| Crystal | Space group | System | Method | Remark | Volume per atom [Å³/atom] | observed |
|---|---|---|---|---|---|---|
| Zr2PdMn3Al2 | P3m1, No. 156 | - | MACE-MPA-0 (machine-learned potential) | - | 17 | - |
| ordered Mg0.4Zn0.4Cd0.2Se0.8Te0.2 | Cm, No. 8 | R3m ordering, 40% unlike pairs | PET-OMAD-S (machine-learned potential) | - | 26 | - |
| ordered In0.5Ga1.5Al2NP3 | Cm, No. 8 | - | DFT-r2SCAN | - | 19 | - |
| HfSe3 | P21/m | - | rev-vdW-DF2 | - | 23 | - |
| Hf4Cr2IrRh | P4/mmm, No. 123 | - | DFT-PBEsol | - | 16 | - |
| C6H5I2N | P212121, No. 19 | - | CHGNet 0.3.0+D3(BJ) (machine-learned potential) | - | 14 | volume = 14.58 Å³/atom (200 K, diffraction) |
| ordered KAl0.5Ga0.5Se2 | C2, No. 5 | C2 ordering, 33% unlike pairs | DFT-PBEsol | - | 29 | - |
| MnPd5Bi | P4/mmm, No. 123 | magnetic configuration: parallel | optB86b-vdW | - | 17 | - |
| C8H12 | C2/c | at 2 GPa | rVV10 | - | 7 | C8H12 (C2/c) at ambient pressure: volume = 8.51 Å³/atom (103 K, diffraction) |
| BaAg2SnSe4 | P-42c, No. 112 | - | DFT-PBEsol | - | 27 | BaAg2SnSe4 (I222): volume = 27.81 Å³/atom (298 K, diffraction) |
| Sr2AgCuS2F2 | P-4m2 | - | DFT-PBEsol | - | 17 | - |
| Ba2ZnAsBi | Cmc21 | - | PET-OMat-S (machine-learned potential) | - | 36 | - |
| Sc2TiPd | P4/mmm | - | DFT (LDA) | - | 18 | - |
| Li3Zn | Fm-3m, No. 225 | - | WC | - | 15 | - |
| Sn7S2Se2Te3 | C2/m, No. 12 | uniaxial [100] strain of +1.5% | DFT-PBEsol | - | 28 | - |
| TiTa2Nb6 | P-31m, No. 162 | - | DFT-PBEsol | - | 17 | - |
| Ba2FeCoO6 | Fm-3m | - | MACE-MPA-0 (machine-learned potential) | - | 13 | - |
| BaHTeI | P63mc | - | DFT (LDA) | doubtful: it relaxed to a cell whose proportions differ from the given one's by over 8% | 33 | - |
| Pb5SnZnSe7 | R3m, No. 160 | at 1.5 GPa | DFT-PBEsol | - | 26 | - |
| CsMgP | P4/nmm, No. 129 | - | DFT-HSE06 | - | 30 | - |
| chalcopyrite silver aluminum diselenide | - | uniaxial [110] strain of +0.8% | DFT-HSE06 | - | 25 | unstrained AgAlSe2 (I-42d): volume = 23.83 Å³/atom (diffraction) |
| Pb3Zn4S7 | Cm | - | PBE0 | - | 25 | - |
| Ruddlesden–Popper Sr4Cr3O10 | - | (001) in-plane biaxial strain of +1.6% | CHGNet 0.3.0 (machine-learned potential) | not the ground state | 13 | - |
| RuAl2 | I4/mmm, No. 139 | - | SG4 | - | 14 | - |
| Sr2CoZnO2Se2 | P3m1, No. 156 | - | mBEEF | - | 21 | - |
| Cu3VSSe3 | R3m, No. 160 | - | HSE12s | - | 23 | - |
| Mg2Zn3S5 | Imm2 | - | DFT-PBEsol | - | 20 | - |
| PtIn4 | Im-3m, No. 229 | - | DFT-HSE06 | - | 25 | - |
| Ti4CoNi3 | P-1, No. 2 | P-1 ordering, 38% unlike pairs | DFT-PBEsol | - | 13 | - |
| lutetium(III) fluoride | P63/m, No. 176 | - | DFT-PBEsol | - | 13 | - |
| Ni2AuZn | P4/mmm, No. 123 | at 5 GPa | DFT-r2SCAN | - | 12 | - |
| CdSnBi2 | Fm-3m, No. 225 | at 6 GPa | DFT-PBEsol | - | 25 | - |